Benchmark for hexagonal Y(OH)3 (P63/m)

Density
- calculated, r²SCAN: 3.85 g/cm³
- calculated, PBEsol: 3.965 g/cm³
- calculated, HSE06: 3.85 g/cm³
- calculated, r2SCAN+rVV10: 3.91 g/cm³
- calculated, PBE: 3.753 g/cm³
- expt.: 3.81 g/cm³ (hexagonal)
- expt.: 3.9 g/cm³

Volume
- calculated, SevenNet-l3i5+D3(BJ) (machine-learned potential): 8.644 Å³/atom
- calculated, r2SCAN+rVV10: 8.48 Å³/atom
- calculated, HSE06: 8.619 Å³/atom
- calculated, PET-OMAD-S+D3(BJ) (machine-learned potential): 8.171 Å³/atom
- calculated, PBEsol: 8.372 Å³/atom
- calculated, LDA: 7.966 Å³/atom
- calculated, PBE: 8.844 Å³/atom
- calculated, r²SCAN: 8.62 Å³/atom
- calculated, PET-OMat-S (machine-learned potential): 8.806 Å³/atom
- calculated, the RPA on the volume (on r2SCAN's orbitals): 8.56 Å³/atom
- calculated, SevenNet-0 (machine-learned potential): 8.919 Å³/atom
- calculated, MACE-MPA-0 (machine-learned potential): 8.825 Å³/atom
- expt.: 8.59 Å³/atom (diffraction)